Simulation summary

Task: estimate the HSEsol result for InI (indium(I) iodide) (space group Cmcm).
Answer: volume per atom 35.3 Å3/atom
In the lab, it shows a volume of 37.20 Å³/atom (diffraction).